According to PBEsol, CrPt$_{6}$Cu (space group #225) has a calculated VBM–CBM gap of 0.00 eV. According to r2SCAN, KTlInTiCl6 (space group R3) (-1% biaxial strain in the (11-20) plane) has a calculated VBM–CBM gap of 0.68 eV. According to HSE06, Zn4Sn3SiP8 (space group C2) (-1.2% biaxial strain in the (001) plane) has a calculated VBM–CBM gap of 1.92 eV. At the TASK level, GaNbF$_{8}$ (space group #65) shows a calculated VBM–CBM gap of 4.52 eV. At the HSE06 level, Al$_{2}$Ga$_{3}$N$_{3}$As$_{2}$ (space group #5) ((001) plane strained biaxially by +1.5%) shows a calculated VBM–CBM gap of 1.96 eV. According to HSE06, BeLi$_{2}$SiTe$_{4}$ (space group #121) has a calculated VBM–CBM gap of 1.54 eV. According to DD-r²SCANH, C$_{5}$H$_{9}$NO$_{6}$S (space group #2) (+1.5% axial strain in the [001] direction) has a calculated VBM–CBM gap of 6.87 eV. According to HSEsol, Ni2CuSn (space group Fm-3m) (-3% biaxial strain in the (111) plane) has a calculated VBM–CBM gap of 0.00 eV. As measured, Sr2CrO4 (I4/mmm) has a band gap of 0.3 eV (film, in-plane optical conductivity). According to r2SCAN, α-Sr2CrO4 (space group I4/mmm) (spins up-up-down) has a calculated VBM–CBM gap of 0.00 eV. According to LDA, CoPtNi$_{3}$Al$_{3}$ (space group #99) has a calculated VBM–CBM gap of 0.00 eV. At the HSE06 level, K$_{4}$Au$_{2}$PBi (space group #38) (-2% axial strain in the [100] direction) shows a calculated VBM–CBM gap of 1.52 eV. At the SCAN level, HfSn$_{3}$S$_{7}$Se (space group #160) ((0001) plane strained biaxially by -2.4%) shows a calculated VBM–CBM gap of 0.80 eV. At the mBJ level, ScInO$_{3}$ (space group #10) shows a calculated VBM–CBM gap of 3.76 eV. At the r²SCANh level, ordered AlP$_{0.2}$Sb$_{0.8}$ (space group #82) (at 3 gigapascals) shows a calculated VBM–CBM gap of 1.84 eV. At the r2SCAN level, Y2Si2O7 (space group P21/m) (+1% biaxial strain in the (001) plane) shows a calculated VBM–CBM gap of 5.93 eV. According to r2SCAN, Pt$_{4}$NiAl$_{2}$Co$_{3}$ (space group #38) has a calculated VBM–CBM gap of 0.00 eV. At the PBEsol level, Ta$_{5}$W$_{3}$ (space group #155) (+2% strain along [0001], no Poisson relaxation) shows a calculated VBM–CBM gap of 0.00 eV. At the SOGGA level, Sr$_{3}$Hg$_{2}$P$_{4}$ (space group #12) shows a calculated VBM–CBM gap of 0.00 eV. At the SCAN+rVV10 level, Mn4IrPdNi2 (space group Cmmm) (at 10 GPa) shows a calculated VBM–CBM gap of 0.00 eV. According to SCAN, Cr$_{2}$Mn$_{3}$Al (space group #123) (at 5 gigapascals) has a calculated VBM–CBM gap of 0.00 eV. According to HSE06, Ti$_{6}$MoCu (space group #65) has a calculated VBM–CBM gap of 0.00 eV. At the WC level, AuInO$_{2}$ (space group #194) (fixed AuBiO$_{2}$ cell) shows a calculated VBM–CBM gap of 0.00 eV. According to OFR2, Ti$_{6}$AlSn (space group #25) has a calculated VBM–CBM gap of 0.00 eV. According to DD-r²SCANH, SiCl$_{4}$ (space group #217) has a calculated VBM–CBM gap of 10.16 eV.